First-principles data

Formula, Space group, Functional, "Volume by a learned potential, on a structure that it relaxed and DFT didn't [Å³ per atom]", "Formation energy by a learned potential, on a structure that it relaxed and DFT didn't [eV per atom]", "Energy above rivals by a learned potential, on a structure that it relaxed and DFT didn't [meV per atom]", measured
AgGdGePd6, No. 216, "a learned potential, on a structure that the potential relaxed and DFT didn't", 16.98, -0.458, 160, -
CeO5Y2, No. 15, "a learned potential, on a structure that the potential relaxed and DFT didn't", 14.47, -3.802, 124, -
Na2Nb4O11, No. 1, "a learned potential, on a structure that the potential relaxed and DFT didn't", 12.05, -2.768, 22, Na2Nb4O11 (C2/c): volume = 12.01 Å³/atom (diffraction)
Ge4Li18O17, No. 82, "a learned potential, on a structure that the potential relaxed and DFT didn't", 9.39, -2.211, 57, -